Simulation summary

crystal, symmetry, system, method, remark, result, experiment
Zr2CN, "R-3m, No. 166", -, PBE, -, density of states within about 0.4 eV of the Fermi level 0.257 states/eV per atom; energy relative to the P-3m1 order -29.86 meV/atom, -
TiCoSi, "Pnma, No. 62", "ε_[010] = +3%, uniaxial", rSCAN, -, density of states within about 0.4 eV of the Fermi level 0.777 states/eV per atom, -
SrZrRu6Si4, P6/mmm, -, PBEsol, -, density of states within about 0.4 eV of the Fermi level 0.850 states/eV per atom, -
VTa2NbO8, "Imm2, No. 44", -, PBEsol, -, density of states within about 0.4 eV of the Fermi level 0.399 states/eV per atom; spin polarisation near the Fermi level 27.36 %; largest spin moment on one atom 1.565 μB, -
Al3B3N4Sb2, "Cm, No. 8", -, vdW-DF-C09, -, density of states within about 0.4 eV of the Fermi level 0.105 states/eV per atom, -
MgAgN, "Pnma, No. 62", -, PBE, -, density of states within about 0.4 eV of the Fermi level 0.162 states/eV per atom, -
HfZrO2, "P321, No. 150", -, PBE, -, density of states within about 0.4 eV of the Fermi level 0.065 states/eV per atom, -
Mo3ReS8, "P-6m2, No. 187", at 1.5 GPa, LDA, -, density of states within about 0.4 eV of the Fermi level 0.253 states/eV per atom, -
Fe4AlGaO8, F-43m, -, PBEsol, doubtful, density of states within about 0.4 eV of the Fermi level 0.472 states/eV per atom; spin polarisation near the Fermi level -62.03 %, -
LiW2O4, "Fd-3m, No. 227", at 3 GPa, PBE, -, density of states within about 0.4 eV of the Fermi level 0.385 states/eV per atom, -
MoWCo4, "P-6m2, No. 187", -, WC, "doubtful: the average over energy may be far from the value at the Fermi level itself, and can even change the other way", density of states within about 0.4 eV of the Fermi level 1.476 states/eV per atom, -
Fe6Co5Ni, "Pmmm, No. 47", "ε_[010] = +1.6%, uniaxial", r2SCAN, -, density of states within about 0.4 eV of the Fermi level 0.548 states/eV per atom; spin polarisation near the Fermi level -52.40 %; largest spin moment on one atom 3.102 μB, -
NiWO4, "Cmmm, No. 65", "AFM, alternating (010) planes", LDA, -, density of states within about 0.4 eV of the Fermi level 0.419 states/eV per atom; largest spin moment on one atom 0.978 μB, "NiWO4 (P2/c): ordered moment = 2.25 μB (for Ni, by neutron diffraction, on a single crystal)"
SrCaMg4, "P63mc, No. 186", -3% (0001) biaxial strain, PBEsol, -, "density of states within about 0.4 eV of the Fermi level 0.753 states/eV per atom; energy relative to the unstrained cell 9.855 meV/atom; mean in-plane stress, positive in tension -1.799 GPa", -
Hf5C5O2, "C2/m, No. 12", -, LDA, -, density of states within about 0.4 eV of the Fermi level 0.153 states/eV per atom, -
Ta3Cr3C4, "P3m1, No. 156", -, PBE, -, density of states within about 0.4 eV of the Fermi level 0.638 states/eV per atom; spin polarisation near the Fermi level 21.25 %; largest spin moment on one atom 1.553 μB, -